First-principles data

Calculations on tetragonal WO3 (P4/nmm) with WC (remark: doubtful: it includes the strain energy of another functional's geometry) yield a ΔH_f of -2.16 eV per atom. Experiment gives WO3 (P21/c) a formation enthalpy of -842.9 kJ/mol.